Simulation summary

When Br1 In1 in No. 225 is calculated with r2SCAN+SOC, the calculated band gap is 1.40 eV. When Br1 In1 (Cmcm) is measured, the band gap is 2.13 eV (an indirect exciton gap, at 2 K, by wavelength-modulated absorption, on a single crystal).
When CO2 in Pnma is calculated with HSE06+D3, the calculated band gap is 8.37 eV.
We ran DFT-PBEsol on Co2 Fe1 Ta2 in No. 71 (on the lattice of Zr2FeCo2) and found that its calculated band gap is 0.00 eV.
We ran DFT-r2SCAN on HfZr2Ti2O10 in R3m (at 10 GPa) and found that its calculated band gap is 2.28 eV.
We ran DFT-HSE06 on Ge1 O6 Pb1 Se1 in No. 149 (+1.5% uniaxial strain along [0001]) and found that its calculated band gap is 3.51 eV.
We ran SCAN on anatase (TiO2) (+2.25% shear strain between [001] and [110]) and found that its calculated band gap is 2.63 eV. In experiments on unstrained TiO2 (anatase, I41/amd), the band gap is 3.2 eV (bulk value).
When H8 Sn1 Sr2 in No. 12 is calculated with GW (G0W0 from r2SCAN), the calculated band gap is 4.19 eV.
We ran PBEsol+D3(BJ) on Ag4 Ba3 Ca1 F4 Se2 Te2 in No. 107 (+2.4% biaxial strain in the (001) plane) and found that its calculated band gap is 1.04 eV.
We ran DFT-PBEsol on Co1 Gd1 Pb5 in No. 123 and found that its calculated band gap is 0.00 eV.
We ran rev-vdW-DF2 on CdIn2S4 in R-3m and found that its calculated band gap is 0.43 eV. Experimentally, CdIn2S4 (thiospinel, Fd-3m) has a band gap of 2.3 eV (powder, UV-vis/NIR diffuse reflectance).
When Cr1 Na1 O2 in No. 12 is calculated with evGW0@r2SCAN, the calculated band gap is 5.23 eV.
When ordered AlP0.5As0.5 in No. 160 (-0.8% biaxial strain in the (10-10) plane) is calculated with DFT (LDA), the calculated band gap is 1.25 eV.
We ran HSE12s on ordered InAs0.5Sb0.5 in No. 31 and found that its calculated band gap is 0.00 eV. When InAs0.5Sb0.5 (alloy, zinc blende, F-43m) is measured, the band gap is 0.11 eV (film, 5 K, magneto-infrared transmission).
We ran TASK on C22H18B2 in No. 14 (at 2 GPa) and found that its calculated band gap is 2.55 eV.
We ran DD-RSH-CAM on As1 F1 O1 in No. 9 (at 8 GPa) and found that its calculated band gap is 6.72 eV.
When Pb2Mg2SSe3 in P4mm (+3% biaxial strain in the (110) plane, other dimensions held) is calculated with DFT-r2SCAN, the calculated band gap is 1.26 eV.
We ran DFT-PBEsol on Ag1 F6 Pt1 in No. 148 (at 12 GPa) and found that its calculated band gap is 0.00 eV.
When Br6 Ca1 K2 Pb1 in No. 225 is calculated with DFT-HSE06, the calculated band gap is 4.63 eV.
We ran DFT-HSE06 on Ag1 Cu2 F8 Sc1 in No. 82 and found that its calculated band gap is 2.92 eV.
When Ag2 Au1 Sb4 in No. 12 is calculated with DFT-HSE06, the calculated band gap is 0.00 eV.
When ZnTi2O4 in Fd-3m (+2% biaxial strain in the (111) plane) is calculated with SOGGA, the calculated band gap is 0.00 eV.
We ran DFT-HSE06 on Bi2 O8 Pd1 Pt1 in No. 10 (+1% biaxial strain in the (100) plane) and found that its calculated band gap is 0.00 eV.
We ran DFT-HSE06 on F4 Fe1 K2 O2 in No. 12 and found that its calculated band gap is 2.70 eV.
We ran DFT-r2SCAN on Ti2MnPt2CuAl2 in P-4m2 and found that its calculated band gap is 0.00 eV.
We ran r2SCAN+rVV10 on BaAg2Si in R3m and found that its calculated band gap is 0.00 eV.
When Os2 S1 Sb2 Te1 in No. 2 (-3.6% uniaxial strain along [010]) is calculated with OFR2, the calculated band gap is 0.71 eV.
We ran rVV10 on Al2 As3 In4 N3 in No. 38 and found that its calculated band gap is 0.00 eV.
We ran optB88-vdW on Bi1 Ge1 Na1 Te3 in No. 156 (+2% uniaxial strain along [0001], other dimensions held) and found that its calculated band gap is 0.98 eV.
We ran HISS on Ga1 Hg3 Sr4 in No. 25 and found that its calculated band gap is 0.00 eV.
When F6 Na2 Ti1 in No. 162 is calculated with DFT-HSE06, the calculated band gap is 7.12 eV.
When Cl6 Ge1 K1 V1 in No. 5 (spins 90° spiral) is calculated with DFT-PBEsol (remark: doubtful: the gap is so narrow that the bands may be crossed or inverted), the calculated band gap is 0.03 eV.
We ran DFT-HSE06 on ordered In0.75Ga0.25Sb in No. 115 and found that its calculated band gap is 0.26 eV.